We ran DFT-PBEsol on monoclinic Zn₂Si₂S₃Te₃ [No. 12] (under +1.5% shear between [001] and [010]) and found that its density of states within about 0.2 eV of the Fermi level is 0.271 states/eV per atom, its energy relative to the unstrained cell is 0.336 meV/atom and its shear stress is 0.337 GPa.
When VPtSi [F-43m] (on the lattice of VCoSi) is calculated with rSCAN, the density of states within about 0.2 eV of the Fermi level is 0.517 states/eV per atom, the mean Fermi velocity is 2.564 10⁵ m/s, the spin polarisation near the Fermi level is 86.10 % and the largest spin moment on one atom is 0.972 μB.
We ran DFT-PBE on orthorhombic ordered Hf₀.₂Ti₀.₈N [No. 71] (8 GPa) and found that its density of states within about 0.2 eV of the Fermi level is 0.399 states/eV per atom.
We ran DFT-r2SCAN on tetragonal CoCu [No. 129] and found that its density of states within about 0.2 eV of the Fermi level is 0.562 states/eV per atom, its mean Fermi velocity is 5.039 10⁵ m/s, its spin polarisation near the Fermi level is -48.27 % and its largest spin moment on one atom is 1.848 μB.
We ran optB86b-vdW on Nb2RuCo [P4/mmm] (remark: not the ground state) and found that its density of states within about 0.2 eV of the Fermi level is 1.115 states/eV per atom, its mean Fermi velocity is 2.779 10⁵ m/s, its spin polarisation near the Fermi level is -8.62 % and its largest spin moment on one atom is 1.208 μB.
We ran rVV10 on tetragonal YPbPS [No. 123] ((001)-plane biaxial strain: -1.2%) (remark: doubtful) and found that its density of states within about 0.2 eV of the Fermi level is 0.048 states/eV per atom.
We ran DFT-PBE on L12 Fe₃Ga [No. 221] ((001)-plane biaxial strain: -1.5%) and found that its density of states within about 0.2 eV of the Fermi level is 0.505 states/eV per atom, its mean Fermi velocity is 2.744 10⁵ m/s, its spin polarisation near the Fermi level is -14.83 % and its largest spin moment on one atom is 2.352 μB. As measured, unstrained Fe3Ga (Fm-3m) has an ordered moment of 2.5 μB (for Fe).
We ran rev-vdW-DF2 on hexagonal ZnAl₂GeO₆ [No. 187] and found that its density of states within about 0.2 eV of the Fermi level is 0.081 states/eV per atom.
We ran DFT (LDA) on rocksalt EuO (+0.5% [111] uniaxial strain) (remark: doubtful) and found that its density of states within about 0.2 eV of the Fermi level is 0.755 states/eV per atom and its spin polarisation near the Fermi level is 82.19 %.
We ran DFT-r2SCAN on an isolated sheet of SnTiSe₄ (remark: doubtful) and found that its density of states within about 0.2 eV of the Fermi level is 0.177 states/eV per atom.
When monoclinic PdNi₃Ge₂Si₂ [No. 6] is calculated with DFT-PBEsol, the density of states within about 0.2 eV of the Fermi level is 0.278 states/eV per atom.
When orthorhombic WVN₂ [No. 25] is calculated with WC, the density of states within about 0.2 eV of the Fermi level is 0.471 states/eV per atom and the mean Fermi velocity is 3.895 10⁵ m/s.
When orthorhombic CrMoRu₆ [No. 25] is calculated with SCAN, the density of states within about 0.2 eV of the Fermi level is 0.946 states/eV per atom.
When CrCuHgZn [P4mm] (at 8 GPa) is calculated with DFT-PBEsol, the density of states within about 0.2 eV of the Fermi level is 0.495 states/eV per atom, the mean Fermi velocity is 5.083 10⁵ m/s, the spin polarisation near the Fermi level is -18.94 % and the largest spin moment on one atom is 3.089 μB.
When orthorhombic NbMo [No. 65] is calculated with r2SCAN+SOC, the density of states within about 0.2 eV of the Fermi level is 0.604 states/eV per atom, the mean Fermi velocity is 7.775 10⁵ m/s and the energy relative to the R-3m structure is -353.0 meV/atom.
When orthorhombic IrPtGe₂ [No. 31] ((001)-plane biaxial strain: -1.6%) is calculated with DFT-PBEsol, the density of states within about 0.2 eV of the Fermi level is 0.145 states/eV per atom, the energy relative to the unstrained cell is 8.272 meV/atom and the mean in-plane stress, positive in tension is -5.245 GPa.
When orthorhombic Sn₂AsBr [No. 38] (+3% axial strain along [100] at fixed cross-section) is calculated with rev-vdW-DF2 (remark: doubtful), the density of states within about 0.2 eV of the Fermi level is 0.088 states/eV per atom.
When tetragonal CrMnTe₂ [No. 123] is calculated with DFT (LDA), the density of states within about 0.2 eV of the Fermi level is 0.743 states/eV per atom, the mean Fermi velocity is 5.023 10⁵ m/s, the spin polarisation near the Fermi level is -11.07 % and the largest spin moment on one atom is 3.582 μB.
When tetragonal FeSb₂ [No. 140] (-1% [001] uniaxial strain) is calculated with DFT-PBEsol, the density of states within about 0.2 eV of the Fermi level is 0.833 states/eV per atom, the largest spin moment on one atom is 1.477 μB, the energy relative to the unstrained cell is 0.908 meV/atom and the uniaxial stress, positive in tension is -1.611 GPa.
When CeAg2Ge2 [I4/mmm] is calculated with DFT-PBEsol (remark: doubtful), the density of states within about 0.2 eV of the Fermi level is 1.535 states/eV per atom and the spin polarisation near the Fermi level is 78.87 %.
When tetragonal TiNi₂AuZn₂ [No. 99] is calculated with optB86b-vdW, the density of states within about 0.2 eV of the Fermi level is 0.765 states/eV per atom.
We ran DFT (LDA) on orthorhombic ordered Nb₀.₂₅Ta₀.₇₅Si [No. 47] and found that its density of states within about 0.2 eV of the Fermi level is 0.416 states/eV per atom.
When cubic Ba₂CuWO₆ [No. 225] is calculated with DFT (LDA), the density of states within about 0.2 eV of the Fermi level is 0.393 states/eV per atom and the largest spin moment on one atom is 0.000 μB.
When HfTiB2 [Pmc21] (+2% uniaxial strain along [100]) is calculated with DFT (LDA), the density of states within about 0.2 eV of the Fermi level is 0.514 states/eV per atom.
When CoAuSi2 [Pmn21] (-1.2% uniaxial strain along [100]) is calculated with DFT-PBE, the density of states within about 0.2 eV of the Fermi level is 0.358 states/eV per atom, the energy relative to the unstrained cell is 0.624 meV/atom and the uniaxial stress, positive in tension is -1.221 GPa.
We ran DFT-PBEsol on trigonal PtBi₂ [No. 157] ((0001)-plane biaxial strain: +1.2%) and found that its density of states within about 0.2 eV of the Fermi level is 0.439 states/eV per atom.
When B2 MgAg [Pm-3m] is calculated with DFT (LDA), the density of states within about 0.2 eV of the Fermi level is 0.266 states/eV per atom and the mean Fermi velocity is 13.25 10⁵ m/s.
We ran r2SCAN+D3(BJ) on tetragonal Ag₂CuSn [No. 119] and found that its density of states within about 0.2 eV of the Fermi level is 0.247 states/eV per atom.
When hexagonal ordered Pt₂Ge₁.₅Si₁.₅ [No. 187] (+3% [11-20] uniaxial strain) is calculated with DFT-PBE, the density of states within about 0.2 eV of the Fermi level is 0.350 states/eV per atom, the energy relative to the unstrained cell is 3.464 meV/atom and the uniaxial stress, positive in tension is 2.497 GPa.
When Mn2IrPd [P4/mmm] (on the lattice of Mn2CoPd) is calculated with revPBE, the density of states within about 0.2 eV of the Fermi level is 0.887 states/eV per atom, the mean Fermi velocity is 3.030 10⁵ m/s, the spin polarisation near the Fermi level is 28.06 % and the largest spin moment on one atom is 3.582 μB.
When CuCo2Ni [R-3m] is calculated with DFT-PBE, the density of states within about 0.2 eV of the Fermi level is 1.027 states/eV per atom, the mean Fermi velocity is 3.124 10⁵ m/s, the spin polarisation near the Fermi level is -68.86 %, the largest spin moment on one atom is 1.652 μB, the Drude plasma energy (mean over directions) is 6.291 eV and the Drude plasma energy (in the basal plane) is 6.620 eV.
When tetragonal RhCu₂Al₆ [No. 139] (3 GPa) is calculated with rev-vdW-DF2, the density of states within about 0.2 eV of the Fermi level is 0.331 states/eV per atom.